[HSE06] RbLiCl2 (Cmcm), neutral vacant Rb site, 48-atom cell (remark: doubtful): net spin moment of the cell = 1 μB
[HSE06] TaNb5W2 (100) surface (I4/mmm), 9.1 Å film: work function = 4.65 eV
[r²SCAN+D3(BJ)] Ag2SnTiS4 (010) surface (Pmn21), 13.1 Å film: surface energy = 0.32 J/m²
[v2-sregTM] Sr2TeH2 (I4/mmm), Se incorporated on the Te sublattice, 1 in 9: computed widest gap near the Fermi level = 1.798 eV, computed gap between filled and empty levels = 1.798 eV
[PBEsol+D3(BJ)] Cs2CaCdI6 (10-10) surface (P-3m1), 7.1 Å film: ionization energy = 5.51 eV
[TM] D019 WCo3: density of states within about 0.4 eV of the Fermi level = 0.729 states/eV per atom, spin polarisation near the Fermi level = -2.91 %, largest spin moment on one atom = 0.398 μB
[MACE-MPA-0 (machine-learned potential)] InAs (P42/mnm): volume = 31.3 Å³ per atom; vs experiment: InAs (F-43m): volume 27.79 Å³/atom (diffraction)
[r2SCAN] L12 NbRu3 (Pm-3m), Lu incorporated on the Nb sublattice, 1 in 8: lattice constant a = 3.886 Å, mean distance from the doped site to its 12 nearest neighbours = 2.824 Å, change in volume per atom = 1.123 %
[LDA] MoFeRh14 (P4/mmm), neutral Fe-on-Rh antisite (site 4 of 5), 32-atom cell: density of states within about 0.4 eV of the Fermi level = 1.266 states/eV per atom, spin polarisation near the Fermi level = 2.11 %, largest spin moment on one atom = 2.775 μB
[PBEsol] RuCoNi2Al4 (P4/mmm), Ir incorporated on the Ru sublattice, 1 in 4: substitution energy = -0.32 eV
[r2SCAN] rutile TiO2 (P42/mnm), Co incorporated on the Ti sublattice, 1 in 16 (remark: doubtful): substitution energy = 8.10 eV
[LDA] 3R-AgInO2, P incorporated on the In sublattice, 1 in 7 (remark: doubtful: it includes the strain energy of another functional's geometry): substitution energy = 0.78 eV
[r2SCAN] Ni3Cu4 (C2/m): density of states within about 0.2 eV of the Fermi level = 0.730 states/eV per atom, spin polarisation near the Fermi level = -48.95 %, largest spin moment on one atom = 0.503 μB
[r²SCAN+D3(BJ)+SOC] Ta4Pt (I4/m): formation energy = -0.31 eV per atom
[r2SCAN] Ru3CoNi2Al6 (Amm2) (remark: doubtful): density of states within about 0.4 eV of the Fermi level = 0.402 states/eV per atom
[PBEsol] ZrNiCuAl (11-20) surface (P-6m2), 6.2 Å film: work function = 4.46 eV